crystal	space group	case	theory	cell volume per atom [Å^3/atom]	experiment
TaMoCo$_6$	#123	-	GGA-PBE	11.7	-
lead titanium oxide	#221	-	PET-OMAD-S (machine-learned potential)	12.0	PbTiO3 (P4mm): volume = 12.63 Å³/atom (diffraction)
PbSi$_5$N$_8$	#166	ε$_{biax}$ = +4.5% in the (0001) plane	GGA-PBE	10.4	-
elpasolite CLLC	#225	-	SevenNet-0 (machine-learned potential)	31.9	-
LaMg$_2$	#194	-	GGA-PBEsol	27.3	LaMg2 (Fd-3m): volume = 28.14 Å³/atom (diffraction)
AlCoO$_3$	#221	-	SevenNet-l3i5 (machine-learned potential)	9.5	-
SrPbTi$_2$O$_6$	#123	ε$_{biax}$ = +1% in the (001) plane	MACE-MPA-0+D3(BJ) (machine-learned potential)	12.3	-
wurtzite indium(III) arsenide	#186	-	RPBE	30.4	InAs (F-43m): volume = 27.79 Å³/atom (diffraction)
Zr4AlN3	P63/mmc	at 5 GPa	DFT-LDA	13.4	-
platinum silicide	#198	-	MACE-MPA-0 (machine-learned potential)	14.8	PtSi (Pnma): volume = 14.95 Å³/atom (diffraction)
MgNi$_3$Si$_2$O$_8$	#164	-	PBE+U	10.6	-
InAlO$_3$	#194	-	GGA-PBEsol	10.9	-
Ti3PtAl4	Pm	-	GGA-PBEsol	15.3	-
cubic cesium tin tribromide	-	external pressure of 0.5 GPa	GGA-PBE	40.0	-
WTaIrPt	#25	external pressure of 8 GPa	GGA-PBE	15.4	-
HfCo$_2$Si$_2$	#139	-	PET-OMat-S (machine-learned potential)	13.4	-
wurtzite AlN	P63mc	-	GGA-PBEsol	10.5	volume = 10.43 Å³/atom (diffraction)
Sc$_2$GaAlN$_4$	#156	-	PET-OMAD-S+D3(BJ) (machine-learned potential)	12.2	-
CrMn2GaN	P4/mmm	-	DFT-LDA	10.2	-
ReMoSe$_4$	#187	-	PBE+D3(BJ)	19.4	-
Mo$_4$SSe$_3$Te$_4$	#156	-	PET-OMat-S+D3(BJ) (machine-learned potential)	21.6	-
TiGe$_2$O$_6$	#5	ε$_{biax}$ = -2% in the (010) plane	GGA-PBE	15.6	-
RuCo$_2$NiSi$_4$	#166	-	MACE-MPA-0 (machine-learned potential)	11.3	-
La$_2$Mn$_2$SiO$_7$	#18	-	PBE+U	14.8	-